Calculated properties

Tl3AsS4 fangite, r2SCAN+rVV10 optimized structure / evGW0 / calculated E_gap: 2.73 eV; vs experiment: band gap 1.8 eV
2H-MoSe2 [P63/mmc] / r2SCAN, Reuss's bound, as under hydrostatic pressure / K0: 19 GPa; vs experiment: bulk modulus 45.7 GPa
rock-salt SrTe [Fm-3m] / vdW-DF-cx / K0: 36 GPa; vs experiment: bulk modulus 40 GPa
A15 V3Ge / AM05 / rigidity modulus μ of the isotropic aggregate: 50.2 GPa / E (polycrystalline average): 139 GPa / Poisson coefficient ν in the isotropic approximation: 0.386 / elastic tensor component C11: 254 GPa / elastic tensor component C12: 177 GPa / elastic tensor component C13: 177 GPa; vs experiment: C11 286.6 GPa (A15, single crystal, 77 K), C12 104.2 GPa (single crystal, 300 K, ultrasonic pulse technique)
2H-SnS2 [P-3m1] / revPBE+D3 / average volume per atom: 21.7 Å^3/atom
chalcocyanite (CuSO4) / HSE06+D3 / spin magnetic moment of Cu: 0.80 Bohr magnetons; vs experiment: ordered moment 1 μB (powder, for Cu, neutron diffraction)
Cr2SiO4 [Fddd] / HSEsol / calculated minimum vertical gap between the valence and conduction bands: 3.92 eV
CaCuP2O7 [P21/c] / PBE0 / calculated minimum vertical gap between the valence and conduction bands: 5.06 eV
perovskite CaSnO3 / r2SCANh / K0: 173 GPa; vs experiment: bulk modulus 162.6 GPa (single crystal, single-crystal X-ray diffraction under pressure)
cubic NbN / revTPSS / average volume per atom: 10.7 Å^3/atom; vs experiment: volume 10.52 Å³/atom (diffraction)
PbFeO(BO3) [Pnma] / r2SCAN+U, corrected for spin-orbit coupling / formation energy: -1.95 eV per atom
HgTe [F-43m] / HSEsol (remark: without LO-TO splitting) / ω_max(Γ): 113 cm^-1; vs experiment: HgTe (zinc blende, F-43m): highest zone-centre phonon 116 cm⁻¹ (film, 1.5 K, resonant Raman scattering)
Tl2Te3 (thallium telluride) [Cc] / PBE0 / calculated E_gap: 1.53 eV; vs experiment: Tl2Te3 (C2/c): band gap 0.68 eV
wakefieldite (CeVO4) / r2SCAN+D3 / formation energy: -3.24 eV per atom
Ho-Rh compound HoRh2 [Fd-3m] / vdW-DF-cx / formation energy: -0.76 eV per atom
Sr2InNbO6 [P21/c] / HSE06+D3 / high-frequency dielectric constant: 4.09
Er-Pd-Bi compound ErPdBi [F-43m] / SCAN / elastic tensor component C33: 156 GPa / elastic tensor component C44: 49.8 GPa / elastic tensor component C66: 49.8 GPa
Cr3Si [Pm-3n] / vdW-DF2 / average volume per atom: 12.0 Å^3/atom; vs experiment: volume 11.81 Å³/atom (diffraction)
perovskite NdScO3 / BLYP / formation energy: -3.60 eV per atom
Cs2MgSn3Se8 (cesium magnesium tin selenide) [P212121] / HSE06+D3 / formation energy: -0.87 eV per atom
Fe-Ga compound FeGa3 [P42/mnm] / revPBE / average volume per atom: 16.4 Å^3/atom; vs experiment: volume 16.12 Å³/atom (diffraction)
RbPSe6 [Pca21] / r2SCAN meta-GGA / formation energy: -0.42 eV per atom
Eu2W3O12 (europium tungsten oxide) [C2/c] / DFT (PBE) / net magnetic moment μ: 0.71 Bohr magnetons per atom
andradite (Ca3Fe2Si3O12) / DFT (PBEsol) / elastic tensor component C33: 262 GPa / elastic tensor component C44: 75.1 GPa / elastic tensor component C66: 75.1 GPa; vs experiment: C44 85 GPa (andradite, garnet, single crystal, 298 K, 96 mol% andradite)